DFT results

In experiments on unstrained ZnSe0.5Te0.5 (alloy, F-43m), the band gap is 2.12 eV. tetragonal Zn2TeSe (space group P-4m2, #115) (biaxially strained by +1% in the (100) plane, cell otherwise fixed) was studied in mBJ, where its computed smallest valence-to-conduction band gap at the same k-point equals 2.058 eV.
Within GGA-PBEsol, rhombohedral ZnHg7Se3Te5 (space group R3m, #160) (biaxially strained by +0.75% in the (0001) plane) is found to have a unit-cell parameter a of 4.506 Å, a lattice constant c of 87.11 Å, a density ρ of 7.624 g/cc, an average distance from each atom to its closest neighbor of 2.709 Å, a shortest Zn nearest-neighbour distance of 2.635 Å and a first-shell Zn bond distance (max.) of 2.706 Å.
trigonal Sn2W2S5Te3 (space group P3m1, #156) (biaxially strained by -0.5% in the (0001) plane) was studied in r2SCAN+D3(BJ), where its density of states N(E) averaged over approximately EF ± 0.4 eV equals 0.220 states/eV per atom, its strain energy equals 0.720 meV atom⁻¹ and its average in-plane stress (tensile positive) equals -0.925 GPa.
Experiment gives Si0.5Ge0.5 (diamond-type random alloy, Fd-3m) a highest zone-centre phonon of 490 cm⁻¹ (film, 300 K, Raman scattering). Within DFT-LDA, zincblende SiGe (space group F-43m, #216) (at p = 2 GPa) (remark: without LO-TO splitting) is found to have a highest phonon wavenumber at q = 0 (without LO–TO splitting) of 421 cm⁻¹.